Calculated properties

crystal & space group & system & measured & theory & remark & volume [Å³/atom] \\
\hline
PdInSn & #65 & - & - & PET-MAD-S 1.6 (machine-learned potential) & - & 21.5 \\
β-TeO$_3$ & - & - & volume 11.27 Å³/atom (diffraction) & PBEsol+D3(BJ) & - & 11.4 \\
SnGe$_2$Si$_6$C & #8 & - & - & r2SCAN & - & 19.8 \\
CdSe & Fm-3m & -1% biaxial strain in the (001) plane & unstrained CdSe (P63mc): volume 28.05 Å³/atom (diffraction) & HSE12 & - & 22.6 \\
PdPbF$_6$ & #148 & biaxially strained by +1% in the (0001) plane & - & PBEsol & doubtful: two programs disagree under PBEsol & 16.5 \\
ZrAuAl & P63/mmc & - & - & HSE06 & - & 18.4 \\
KLaSn$_2$O$_6$ & #12 & - & - & MACE-MPA-0 (machine-learned potential) & - & 19.0 \\
LuZr$_3$N$_4$ & #221 & - & - & OFR2 & - & 12.1 \\